Within PET-OMat-S+D3(BJ) (machine-learned potential), KBS2 (R-3c) is found to have a volume of 24.1 Å³ per atom. In experiments on KBS2 (R-3c), the volume is 24.41 Å³/atom (diffraction).
Ru2In3Pb (Fmmm) was studied in r²SCAN, where its volume equals 21.6 Å³ per atom.
Cs4AcY3Te8 (C2/m) was studied in MACE-MPA-0 (machine-learned potential), where its volume equals 41.9 Å³ per atom.
Within HSE06, Na4Lu4SeS7 (R3m) is found to have a volume of 22.3 Å³ per atom.
NaNdSe2 (R-3m) was studied in GGA-PBEsol, where its volume equals 26.3 Å³ per atom.
Within r2SCAN+D3(BJ), In2Se2S3 (C2/m) is found to have a volume of 25.1 Å³ per atom.
Within r²SCAN, V8Al (C2/m) is found to have a volume of 13.6 Å³ per atom.
Cd3Zn2Se3TeS (Cm) was studied in Stillinger-Weber (force field), where its volume equals 26.1 Å³ per atom.